Crystal & Symmetry & System & observed & Method & Remark & Result \\
\hline
Hf$_2$RuV & P4/mmm, No. 123 & - & - & TM & not the ground state & magnetic moment 0.56 μB/atom \\
Pd5Ni4 & Immm & +2% uniaxial strain along [100] & - & DFT (PBEsol) & - & density of states within about 0.2 eV of the Fermi level 1.596 states/eV per atom; spin polarisation near the Fermi level -73.96 %; largest spin moment on one atom 0.802 μB; energy relative to the unstrained cell 2.619 meV/atom; uniaxial stress, positive in tension 3.148 GPa \\
La4In5S13 & Pbam & - & volume 23.38 Å³/atom (diffraction) & DFT-LDA & - & volume 22.6 Å³/atom \\
CoScSi$_2$Ta & C2/m, No. 12 & under biaxial strain of +1% in the (010) plane & - & DFT (PBEsol) & - & density of states within about 0.2 eV of the Fermi level 0.700 states/eV per atom; energy relative to the unstrained cell 2.512 meV/atom; mean in-plane stress, positive in tension 2.706 GPa \\
AgAu$_5$Sb & P4/mmm, No. 123 & -4.5% (100) biaxial strain, out-of-plane dimension fixed & - & r2SCAN meta-GGA & - & density of states within about 0.2 eV of the Fermi level 0.367 states/eV per atom; mean in-plane stress, positive in tension -13.80 GPa \\
CdPt$_2$Sc & P4/mmm, No. 123 & - & - & DFT (PBEsol) & - & volume 16.8 Å³/atom \\
TaMnP & Pnma & - & - & DFT (PBE) & - & calculated gap between filled and empty bands at the mesh's k-points, which can be wider than the band gap (0 if under 0.1 eV) 0.00 eV \\
As$_2$Se$_3$ & - & two-dimensional crystal, biaxial in-plane strain ε = +2.4% & - & DFT-LDA & - & energy relative to the unstrained cell 6.831 meV/atom; mean in-plane stress, positive in tension 1.225 N/m \\
Ni$_5$Pd & P$\bar{6}$2m, No. 189 & fixed MnNi$_5$ cell & - & PET-OMat-S (machine-learned potential) & - & shear modulus (Hill average) 76.45 GPa; Young's modulus (Hill average) 207.2 GPa; elastic constant C11 355.5 GPa; elastic constant C12 193.5 GPa; elastic constant C13 163.4 GPa; elastic constant C33 393.9 GPa \\
Li2Ge2Te3 & C2/m & - & - & HSE06 hybrid DFT & - & mean distance from the Te site to its 6 nearest neighbours 2.889 Å \\
SbB7P6As2 & P3m1 & - & - & DFT (PBEsol) & - & density of states within about 0.4 eV of the Fermi level 0.070 states/eV per atom \\
Al$_5$As$_3$Ga$_2$P$_4$ & R3m, No. 160 & +1.5% (10$\bar{1}$0) biaxial strain, out-of-plane dimension fixed & - & optPBE-vdW & - & calculated band gap 1.28 eV \\
BiCa$_2$NbO$_6$ & C2/m, No. 12 & -3% [010] uniaxial strain & - & HSE06 hybrid DFT & - & lattice constant a 9.900 Å; lattice constant b 5.674 Å; lattice constant c 5.814 Å; density 5.808 g/cm³; mean distance to the nearest neighbour 2.086 Å; shortest distance from Ca to its first shell of neighbours 2.354 Å \\
InNi$_2$Sn$_2$ & P3m1, No. 156 & - & - & r2SCAN meta-GGA & - & volume 18.1 Å³/atom \\
Gd$_3$NSn & Pm$\bar{3}$m, No. 221 & - & - & MACE-MPA-0 (machine-learned potential) & without LO-TO splitting & highest zone-center phonon 280 cm-1 \\
GeS$_2$Sr & P4/mmm, No. 123 & - & - & DFT (PBEsol) & - & bulk modulus 62 GPa \\